BiInNaH (space group P6_3mc)
functional: HSE06
calculated direct gap E_g,dir: 0.528 eV

C6Cl4Se6Ru2 (space group C2/m), at 2 GPa
functional: LDA
calculated direct gap E_g,dir: 1.083 eV

Al4Ga3P6As (space group R3m), +3.6% biaxial strain in the (0001) plane
functional: r2SCAN-L
calculated direct gap E_g,dir: 1.383 eV

C8H20Cl4Se2Sn (space group P2_1/c), at 2 GPa
functional: DD-RSH-CAM
calculated direct gap E_g,dir: 5.295 eV

cubic antiperovskite Ca3GeO (space group Pm-3m), +3% biaxial strain in the (001) plane
functional: HSE06
calculated direct gap E_g,dir: 0.295 eV
expt.: Ca3GeO (Imma): optical gap 0.8 eV (from a Tauc plot for a direct gap, at room temperature, by diffuse reflectance, on a pressed powder)

C8H10N2 (space group P2_1/c), at 4 GPa
functional: vdW-DF-cx
calculated direct gap E_g,dir: 5.569 eV

Sc6TeO12 (space group R-3), at 12 GPa
functional: HSE06
calculated direct gap E_g,dir: 5.884 eV
median ħω of optical transitions: 10.83 eV

LuSr2AsO6 (space group C2/m), on the lattice of Sr2LuSbO6
functional: PBEsol
calculated direct gap E_g,dir: 2.678 eV

GaBN2 (space group P3m1)
functional: QSGW
calculated direct gap E_g,dir: 5.571 eV

NaHgS (space group C2/m)
functional: HSE06
calculated direct gap E_g,dir: 2.940 eV
directionally averaged hole effective mass (harmonic mean): 0.806 m_e

Ne (neon) (space group Fm-3m)
functional: HSE06+D3
calculated direct gap E_g,dir: 14.65 eV
expt.: Ne (Fm-3m): band gap 21.58 eV (at an unstated temperature, by optical transmission, on a film)

MgAg2SnS4 (space group I-42m)
functional: PBEsol0
calculated direct gap E_g,dir: 2.219 eV

Sr4SSe3 (space group P4/mmm)
functional: CAM-B3LYP
calculated direct gap E_g,dir: 6.015 eV

TiPt2S5Se (space group P3m1), +2% biaxial strain in the (0001) plane, other dimensions held
functional: r2SCAN+D3(BJ)
calculated direct gap E_g,dir: 0.491 eV

CCl2F2 (dichlorodifluoromethane) (space group Fdd2)
functional: B1WC
calculated direct gap E_g,dir: 7.487 eV

TlLa2NaTe4 (space group P2/m)
functional: PBE0
calculated direct gap E_g,dir: 2.583 eV